compound; symmetry; case; observed; method; remark; result
tetragonal ScAl2N3; I-4m2; under uniaxial strain of +1% in the [001] direction; -; r²SCAN; -; mean atomic volume 11.7 Å3/atom
BiGaO2S; P4mm; -; -; BEEF-vdW; -; "elastic tensor component C13 47.64 GPa; elastic tensor component C33 127.8 GPa; elastic tensor component C44 25.17 GPa; Poisson's ratio νH in the Hill approximation 0.312; longitudinal wave velocity of the polycrystalline aggregate 4.573 km/s; polycrystalline transverse sound velocity 2.390 km/s"
monoclinic Zn3HgS2Se2; C2; -; -; r²SCAN; -; heat of formation -0.74 eV/atom
tetragonal BeZn3O4; I-42m; -; -; DD-PBE0; -; calculated Eg (direct) 4.135 eV
tetragonal GdTaSbO; P4/nmm; -; -; PBEsol+U; -; "density of states N(E) averaged over approximately EF ± 0.2 eV 0.551 states/eV per atom; spin polarization near the Fermi level 3.05 %; maximum site-projected spin moment 6.855 μ_B"
tetragonal W2RuPt; I4/mmm; -; -; r²SCAN; -; "phonon-limited basal-plane resistivity at 300 K 9.308 uOhm cm; ρph(300 K) along c 12.15 uOhm cm; electron-phonon coupling constant λ 0.400; electronic mean free path at T = 300 K 10.94 nm"
tetragonal InGa2Al2N5; I-4m2; -; -; r²SCAN; doubtful; harmonic mean of the directional hole effective masses 0.562 m_e
purple plague (AuAl2); -; -; formation enthalpy -30.2 kcal/mol (298 K); SOGGA; -; heat of formation -0.41 eV/atom
Sr8IrRu3; Pm-3m; -; -; r²SCAN; doubtful: the cell and its end members may not have kept one structure; E_mix (ref. Sr2Ir and Sr2Ru, both Fm-3m) -9.839 meV/atom
monoclinic InGa3P2Sb2; Pm; under uniaxial strain of -3% in the [100] direction; -; r²SCAN+SOC; -; "density of states N(E) averaged over approximately EF ± 0.2 eV 0.032 states/eV per atom; strain energy Es 9.235 meV/atom; uniaxial stress (tension positive) -3.914 GPa"
LiFeF4; Cmmm; -; -; HSE; -; maximum site-projected spin moment 4.224 μ_B
Sr2MnMgO2Se2; Cm; -; -; GGA-PBEsol; -; "polycrystalline transverse sound velocity 2.477 km/s; elastic-constant Debye temperature TD 299.6 K"
MoPd3; Pmmn; -; -; HSE; -; "density of states N(E) averaged over approximately EF ± 0.2 eV 0.520 states/eV per atom; VRH shear modulus G 81.07 GPa; isotropic Young's modulus in the Voigt–Reuss–Hill (VRH) scheme 217.9 GPa; Poisson's ratio νH in the Hill approximation 0.344; longitudinal wave velocity of the polycrystalline aggregate 5.381 km/s; polycrystalline transverse sound velocity 2.625 km/s"
orthorhombic TaWMo2N4; Pmm2; -; -; MS-PBEl; -; density of states N(E) averaged over approximately EF ± 0.2 eV 0.467 states/eV per atom
Rb2TlKH4; Cmmm; -; -; r²SCAN; -; mean atomic volume 23.7 Å3/atom
tetragonal InAuCu2Sn8; I4/mmm; -; -; r²SCAN+rVV10; -; heat of formation 0.08 eV/atom
irarsite (IrAsS); P213; -; -; r²SCAN; without LO-TO splitting; highest optical phonon frequency at Γ 393 cm^-1
trigonal ordered AlP0.5As0.5; P3m1; -; -; r²SCAN; -; "lattice parameter along the a axis 3.932 Å; lattice parameter c 6.466 Å; mass density 3.066 g/cm3; ⟨dNN⟩ 2.395 Å; shortest P nearest-neighbour distance 2.379 Å; longest P–neighbour distance in the first coordination sphere 2.394 Å"
HfZrTiS6; Cm; +2.4% uniaxial strain along [010], other dimensions held; -; rVV10; -; calculated energy gap 0.44 eV
orthorhombic KCd2InSe2S2; Fmm2; -; -; DFT-LDA; -; heat of formation -0.71 eV/atom
trigonal LaSc2NC2; P-3m1; -; -; MACE-MPA-0 (machine-learned potential); -; "VRH shear modulus G 67.65 GPa; isotropic Young's modulus in the Voigt–Reuss–Hill (VRH) scheme 173.9 GPa; elastic tensor component C11 211.4 GPa; elastic tensor component C12 82.38 GPa; elastic tensor component C13 92.04 GPa; elastic tensor component C33 272.5 GPa"
rhombohedral TaIrCoAl; R3m; ε_biax = -3% in the (110) plane; -; SCAN0; -; maximum site-projected spin moment 1.857 μ_B
orthorhombic ordered In0.8Ga0.2As; Imm2; under uniaxial strain of -2% in the [100] direction; In0.8Ga0.2As (alloy, zinc blende, F-43m): band gap 0.52 eV (film, 300 K, photoluminescence); r²SCAN; doubtful: the gap is so narrow that the bands may be crossed or inverted; calculated Eg (direct) 0.085 eV
orthorhombic MgCd4S2Se3; Imm2; ε_biax = -1.5% in the (001) plane; -; r²SCAN; -; "strain energy Es 1.721 meV/atom; average in-plane stress (tensile positive) -0.697 GPa"
monoclinic HfZr2SeS5; Cm; -; -; DFT-LDA; -; calculated energy gap 0.69 eV
monoclinic Pb5S2SeTe2; C2/m; -; -; GGA-PBEsol; -; mean atomic volume 29.1 Å3/atom
Ga2TaNbO8; Cm; -; -; GGA-PBEsol; -; "polycrystalline transverse sound velocity 3.281 km/s; elastic-constant Debye temperature TD 473.4 K"
Se; C2221; -; Se (P21/c): volume 30.13 Å³/atom (diffraction); HSE06+D3; -; mean atomic volume 31.5 Å3/atom
rhombohedral Pd2CuSn4; R-3m; +3.6% [0001]/[1-100] shear strain; -; r²SCAN; -; "⟨dNN⟩ 2.661 Å; shortest Pd nearest-neighbour distance 2.595 Å; longest Pd–neighbour distance in the first coordination sphere 2.860 Å"
VGaF6; R-3; +0.75% biaxial strain in the (0001) plane; -; SevenNet-l3i5 (machine-learned potential); -; mean atomic volume 13.1 Å3/atom
tetragonal SrNiSi; P4/nmm; ε_biax = -0.5% in the (001) plane; -; GGA-PBEsol; -; mean atomic volume 22.4 Å3/atom
orthorhombic Ta3WSi2; Fmm2; -; -; HSE; -; mean atomic volume 15.6 Å3/atom